Simulation summary

compound	symmetry	system	method	remark	result
Cd₂HgMgTe₄ (101)	I-42m, No. 121	-	r²SCAN	-	surface energy per unit area 0.37 J/m2
α-magnesium orthogermanate	-	ion: Cu, by: interstitial, directions: 1	r2SCAN (on a learned potential's structures, which DFT didn't relax again where its forces were small, with any size correction from that potential's own relaxations)	-	copper interstitial migration energy along the most favorable pathway 0.98 eV
BiCd	C2/m, No. 12	-	r2SCAN+D4	with spin-orbit coupling	formation energy with respect to competing phases 51 meV/atom
MgCd4S5	I-4	ion: Mn2+, site: Cd	a hybrid's calculation of manganese's light (HSE06 ΔSCF on r2SCAN+U's structure, scaled to measurement)	-	Mn²⁺ emission energy 2.2 eV
Ti₃Bi₃LaO₁₂	Pc, No. 7	-	DD-RSH-CAM with spin-orbit coupling	-	calculated DD-RSH-CAM direct–fundamental gap difference E_g,dir − E_g 0.27 eV
PdHfGe (113)	P2₁/m, No. 11	-	r²SCAN	-	electron work function 4.41 eV
PbBaCl₂F₂ (110)	P4mm, No. 99	-	r²SCAN	-	surface energy per unit area 0.40 J/m2
Ru₂CeCP	Cmcm, No. 63	-	r2SCAN+rVV10	-	bulk modulus B 195 GPa
Bi₅Ba₈S	I-4, No. 82	-	r²SCAN	-	net magnetic moment μ 0.00 μ_B/atom
Ti2MoZn	Fm-3m	(110) surface	the study of adsorption in HSE06 (starting from r2SCAN's structures)	-	CO adsorption energy (HSE06) -2.59 eV
NbTi₂C	C2/m, No. 12	-	r²SCAN	-	net magnetic moment μ 0.00 μ_B/atom
IrTe₂ (iridium ditelluride)	P-3m1, No. 164	(0001) surface	rev-vdW-DF2	-	surface energy per unit area 0.40 J/m2